DFT results

crystal & space group & case & theory & remark & result & experiment \\
\hline
delafossite CrCuO$_{2}$ & - & - & Boltzmann equation in the hybrid HSE06 & without scattering by spins & max/min LTC anisotropy at 300 K (DFT-HSE06 + BTE) 1.17; HSE06 Boltzmann-transport lattice thermal conductivity κ$_{l}$ along the poorest-conducting direction at 300 K 77.60 W/mK; direction-averaged lattice thermal conductivity κ$_{lat}$ at 300 K from the HSE06 phonon BTE 81.97 W/mK & thermal conductivity 5.5 W/(m K) (polycrystal, 300 K) \\
Ga$_{4}$In$_{2}$O$_{9}$ & P-3c1 & - & TASK & - & calculated difference between the minimum direct gap and the fundamental gap with the TASK functional 0.06 eV & - \\
MnZnGeO$_{4}$ & Pnma & - & r²SCAN+U & - & ΔH$_{f}$ -1.90 eV/atom & - \\
CeTa2O6 & P4/mmm & - & DFT-r2SCAN & - & calculated E$_{g}$ 0.00 eV & - \\
K3V5O14 & P31m & - & r²SCAN+rVV10 & - & density 3.14 g/cm³; energy relative to the most stable decomposition products -8 meV/atom; cohesion energy 5.63 eV/atom & - \\
hexagonal perovskite Ta$_{4}$Ba$_{5}$O$_{15}$ & - & (0001)-oriented surface & DFT-r2SCAN & - & ionization potential 4.99 eV & - \\
Er$_{6}$C$_{3}$Te$_{2}$ & P-3m1 & - & DFT-r2SCAN & - & ΔH$_{f}$ -0.91 eV/atom & - \\
chalcopyrite AlCuS$_{2}$ & - & - & an optimally tuned hybrid (PBE-based) & - & tuned short-range Hartree–Fock exchange fraction 25.9 %; Wannier spread Ω of the orbital used for tuning 3.02 Å² & - \\